Simulation summary

Q: What does PBEsol give for YGe$_{2}$ in No. 191 (cell parameters taken from YSi$_{2}$) (remark: without LO-TO splitting)?
A: The highest Γ-point phonon frequency is 299 cm-1.

Task: estimate the PET-OMat-S (machine-learned potential) result for Pd$_{4}$AgAl$_{5}$ in No. 123 (remark: without LO-TO splitting).
Answer: highest Γ-point phonon frequency 311 cm-1

Q: What does r2SCAN give for KAsF6 in R-3 (remark: without LO-TO splitting)?
A: The highest Γ-point phonon frequency is 698 cm-1.

Task: estimate the r2SCAN result for TlNaCdO$_{2}$ in No. 12 (remark: without LO-TO splitting).
Answer: highest Γ-point phonon frequency 511 cm-1

Q: What does PBEsol give for InS in Pnnm (remark: without LO-TO splitting)?
A: The highest Γ-point phonon frequency is 319 cm-1.
Experimentally, it has a highest zone-centre phonon of 317.6 cm⁻¹ (single crystal, 300 K, Raman scattering).

Task: estimate the HSE06 result for CsCl-type PdIn (+0.75% [111] uniaxial strain) (remark: without LO-TO splitting).
Answer: highest Γ-point phonon frequency 140 cm-1

Task: estimate the PBEsol result for Nb$_{6}$Cr in No. 12 (-0.5% [100] uniaxial strain) (remark: without LO-TO splitting).
Answer: highest Γ-point phonon frequency 236 cm-1

Task: estimate the PBEsol result for Rb$_{3}$SbSe$_{4}$ in No. 217 (remark: without LO-TO splitting).
Answer: highest Γ-point phonon frequency 237 cm-1

Q: What does HSEsol give for Re$_{2}$CoSn$_{3}$ in No. 65 (remark: without LO-TO splitting)?
A: The highest Γ-point phonon frequency is 233 cm-1.

Task: estimate the r2SCAN result for Rb2TaCl3F in Immm (remark: without LO-TO splitting).
Answer: highest Γ-point phonon frequency 392 cm-1

Q: What does r2SCAN give for alpha-V2O5 in Pmmn (remark: without LO-TO splitting)?
A: The highest Γ-point phonon frequency is 1055 cm-1.
As measured, it has a highest zone-centre phonon of 992 cm⁻¹ (Raman spectroscopy).

Q: What does PBEsol give for wurtzite CdTe (+0.5% [0001] uniaxial strain) (remark: without LO-TO splitting)?
A: The highest Γ-point phonon frequency is 144 cm-1.
In experiments on unstrained CdTe (F-43m), the highest zone-centre phonon is 141 cm⁻¹ (Raman scattering).

Task: estimate the r2SCAN+rVV10 result for Sn$_{2}$WMoS$_{8}$ in No. 156 (remark: without LO-TO splitting).
Answer: highest Γ-point phonon frequency 433 cm-1

Task: estimate the GFN1-xTB (tight binding) result for Sn$_{2}$Ge$_{4}$SiC in No. 42 (under uniaxial strain of +2.4% in the [001] direction, other dimensions fixed) (remark: without LO-TO splitting).
Answer: highest Γ-point phonon frequency 488 cm-1

Q: What does PBEsol give for SrCaGe$_{2}$Se$_{4}$ in No. 10 ((001) plane strained biaxially by +2.4%) (remark: without LO-TO splitting)?
A: The highest Γ-point phonon frequency is 198 cm-1.

Q: What does r2SCAN give for HfO$_{2}$ in No. 12 (remark: without LO-TO splitting)?
A: The highest Γ-point phonon frequency is 793 cm-1.
Measurements on HfO2 (P21/c) find a highest zone-centre phonon of 773 cm⁻¹ (Raman scattering).

Task: estimate the PET-OMAD-S (machine-learned potential) result for HgCd$_{3}$Se$_{2}$Te$_{2}$ in No. 35 (remark: without LO-TO splitting).
Answer: highest Γ-point phonon frequency 174 cm-1

Q: What does PBEsol give for Ge3Sn in R3m (remark: without LO-TO splitting)?
A: The highest Γ-point phonon frequency is 262 cm-1.

Task: estimate the PET-OMat-S (machine-learned potential) result for MnRhPtAl in No. 216 (remark: without LO-TO splitting).
Answer: highest Γ-point phonon frequency 269 cm-1

Task: estimate the PBEsol result for Ga4AlBN6 in R3 (at 2 GPa) (remark: without LO-TO splitting).
Answer: highest Γ-point phonon frequency 791 cm-1

Q: What does r2SCAN give for AlB$_{2}$ in No. 191 (+2.4% [11$\bar{2}$0] uniaxial strain) (remark: doubtful; without LO-TO splitting)?
A: The highest Γ-point phonon frequency is 989 cm-1.
In experiments on unstrained AlB2 (hexagonal AlB2-type, P6/mmm), the highest zone-centre phonon is 980 cm⁻¹ (Raman scattering).

Q: What does PBEsol give for FrLuO$_{2}$ in No. 194 (remark: without LO-TO splitting)?
A: The highest Γ-point phonon frequency is 464 cm-1.

Task: estimate the r2SCAN result for ScY$_{2}$Ga$_{2}$N$_{5}$ in No. 160 (remark: without LO-TO splitting).
Answer: highest Γ-point phonon frequency 696 cm-1

Q: What does HSE06 give for AlGe$_{2}$Sb in No. 122 ((001) plane strained biaxially by -0.8%) (remark: without LO-TO splitting)?
A: The highest Γ-point phonon frequency is 378 cm-1.